Computed values

Task: estimate the HSE06+SOC result for hole-type charge carriers in BaSn2F6 [#15].
Answer: peak τ-scaled power factor σS²/τ at 300 K 10 ×10¹⁰ W/(m K² s), peak τ-scaled power factor σS²/τ at 600 K 14 ×10¹⁰ W/(m K² s) and peak τ-scaled power factor σS²/τ at 900 K 17 ×10¹⁰ W/(m K² s)

Task: estimate the r2SCAN+SOC result for holes in CrW3O12 [P1].
Answer: thermopower at 600 K for a doping level of 1e+18 cm⁻³ 822 uV/K, thermopower at 600 K for a doping level of 1e+19 cm⁻³ 624 uV/K, thermopower at 600 K for a doping level of 1e+20 cm⁻³ 426 uV/K and thermopower at 600 K for a doping level of 1e+21 cm⁻³ 236 uV/K

Task: estimate the r2SCAN+rVV10 result for bulk Janus 2H-molybdenum sulfide selenide.
Answer: calculated band-gap energy 0.93 eV
In experiments on MoSeS (P3m1), the optical gap is 1.78 eV (film, 1 layer, 0 K, photoluminescence of the neutral exciton).

Task: estimate the r²SCAN result for LaZn2 [#74].
Answer: pressure coefficient of the highest-frequency mode 7.6 cm-1/GPa, mode Grüneisen parameter of the highest-frequency phonon 2.20, minimum phonon Gruneisen parameter with a low-frequency cutoff of 50 cm-1 0.7 and volumetric elastic modulus 48 GPa